* beta-PbO2 (P42/mnm), +1.6% uniaxial strain along [110]: SCAN volume per atom 14 Å^3/atom [experimental value: unstrained PbO2 (P42/mnm): volume 13.88 Å³/atom (diffraction)]
* Hg3S2Te (C2), +2.4% biaxial strain in the (100) plane: PBE+D3(BJ) volume per atom 27 Å^3/atom
* Na4SnO3 (sodium tin oxide) (Cc), biaxial ε∥ = -0.8%, (100) plane: MACE-MPA-0+D3(BJ) (machine-learned potential) volume per atom 16 Å^3/atom
* GeIr3RuSi3 (R3): MACE-MPA-0 (machine-learned potential) volume per atom 13 Å^3/atom